DFT results

formula & space group & system & theory & calculated band-gap energy [eV] & lab value \\
\hline
Fe-Co-Ni compound Fe$_{2}$CoNi & Cmcm, no. 63 & - & DFT-LDA & 0.00 & - \\
InGaSe2 & Cm & sheet, 1 layer & HSE06@PBE & 2.36 & - \\
tantalum monophosphide & I4$_{1}$md, no. 109 & - & HSE06 hybrid DFT & 0.00 & band gap = 0 eV (metallic, no gap) \\
CaTiO3 & Imma & - & HSE06 hybrid DFT & 3.60 & CaTiO3 (perovskite): band gap = 3.5 eV (approximate value) \\